Computed values

Within HSE06+BSE, cristobalite-type GeO2 [P4_12_12] (-0.5% biaxial strain in the (100) plane) is found to have a binding energy of the lowest direct exciton of 0.891 eV and a refractive index at 589 nm with excitons of 1.791. As measured, unstrained GeO2 (amorphous) has a refractive index of 1.6 (glass).

Within G0W0+BSE, wolframite-type WZnO4 (+2.4% uniaxial strain along [001]) is found to have a binding energy of the lowest direct exciton of 0.413 eV, an energy of the lowest bright exciton of 4.486 eV and a refractive index at 589 nm with excitons of 2.298. In experiments on unstrained WZnO4 (P2/c), the refractive index is 2.2.

Within G0W0+BSE, C2H2O4 [P2_1/c] (at 3 GPa) is found to have a binding energy of the lowest direct exciton of 2.610 eV, an energy of the lowest bright exciton of 6.153 eV and a refractive index at 589 nm with excitons of 1.643.

Zr2CaTeO8 [Cmmm] (+1.5% biaxial strain in the (001) plane) was studied in HSE06+BSE, where its binding energy of the lowest direct exciton equals 0.756 eV and its refractive index at 589 nm with excitons equals 2.061.

KBa2BiO5 [Immm] was studied in HSE06+BSE, where its binding energy of the lowest direct exciton equals 0.948 eV.

Within HSE06+BSE, beta-Si3N4 (+2.25% shear strain between [0001] and [1-100]) is found to have a binding energy of the lowest direct exciton of 0.440 eV and a refractive index at 589 nm with excitons of 2.058. Experiment gives unstrained Si3N4 (β, P63/m) a refractive index of 2.05 (at 589 nm, in the basal plane). Experiment gives unstrained Si3N4 (γ (spinel type), Fd-3m) an exciton binding energy of 0.6 eV.

ScSeF [C2/m] was studied in G0W0+BSE, where its binding energy of the lowest direct exciton equals 0.339 eV and its refractive index at 589 nm with excitons equals 2.544.

Na2HOCl [P21/m] was studied in HSE06+BSE, where its binding energy of the lowest direct exciton equals 1.062 eV, its energy of the lowest bright exciton equals 4.595 eV and its refractive index at 589 nm with excitons equals 1.659.

Within HSE06+BSE, Ba3Lu2O6 [I4/mmm] (remark: doubtful) is found to have a binding energy of the lowest direct exciton of 0.672 eV and a refractive index at 589 nm with excitons of 2.006.

LuAlTa2O8 [Imm2] (on the lattice of ScAlTa2O8) was studied in HSE06+BSE (remark: doubtful), where its binding energy of the lowest direct exciton equals 0.456 eV and its refractive index at 589 nm with excitons equals 2.245.

Sr2AlO3H [I4mm] was studied in HSE06+BSE, where its binding energy of the lowest direct exciton equals 0.640 eV, its energy of the lowest bright exciton equals 5.237 eV and its refractive index at 589 nm with excitons equals 2.047.

Within HSE06+BSE, Tl2SiF6 [Fm-3m] (on the lattice of Cs2SiF6) is found to have a binding energy of the lowest direct exciton of 1.326 eV, an energy of the lowest bright exciton of 5.283 eV and a refractive index at 589 nm with excitons of 1.708. When unstrained Tl2SiF6 (Fm-3m) is measured, the refractive index is 1.546 (powder, at 589 nm, grain immersion in white light).